Li2AuNiO4(100) surface [I-4m2], 10.8 Å thin film; DFT (PBE); E_surf: 0.1 J/m^2
Ga3TeSe2 [Cm], two-dimensional crystal, 2 monolayers; PBE+D3(BJ); cleaving energy: 0.3 J/m^2
LiCa [P4/mmm]; AM05 (remark: doubtful: the cell and its end members may not have kept one structure); alloy formation energy referenced to the Fm-3m phases of calcium and lithium: 10.96 meV/atom
CsGaS2-mC16 [C2/c]; PBE+D3(BJ); atomic volume: 31 Å³ per atom; vs measured: volume 30.83 Å³/atom (diffraction)